First-principles data

Q: What does MACE-MPA-0+D3(BJ) (machine-learned potential) give for ScTaO4 in Cmc21 (at 12 GPa)?
A: The volume per atom is 12 Å³ per atom.

Task: estimate the GGA-PBEsol result for tetragonal BNO₄ in #82.
Answer: shear modulus (VRH average) 97.43 GPa, VRH-averaged elastic modulus E 230.4 GPa, c11 245.1 GPa, c12 -7.83 GPa and c13 103.2 GPa

Q: What does GGA-PBEsol give for trigonal Ga₂InLuO₆ in #164?
A: The volume per atom is 12 Å³ per atom.

Q: What does GGA-PBE give for NaHSn2O5 in Cm (on the lattice of NaHZr2O5)?
A: The mean nearest-neighbour distance is 1.826 Å and the average distance from the Sn site to its first coordination shell is 2.110 Å.

Q: What does MACE-MPA-0 (machine-learned potential) give for rhombohedral ordered PbS₀.₈Se₀.₂ in #166 (under uniaxial strain of +1.6% in the [11̄00] direction)?
A: The volume per atom is 28 Å³ per atom.

Q: What does Stillinger-Weber (force field) give for a two-dimensional (2D) nanosheet of ordered W₀.₅Mo₀.₅S₂ (biaxial strain ε∥ = -2%) (remark: without LO-TO splitting)?
A: The highest-frequency Γ mode without LO–TO splitting is 498 cm⁻¹.

Q: What does GGA-PBEsol give for trigonal La₂O₂Se in #164?
A: The volume per atom is 21 Å³ per atom.
Measurements on La2O2Se (P-3m1) find a volume of 20.44 Å³/atom (diffraction).

Q: What does HSE06@PBE give for a two-dimensional (2D) nanosheet of ZrHf₂S₂Se₄ (biaxial strain ε∥ = +1%)?
A: The electron affinity is 4.6 eV.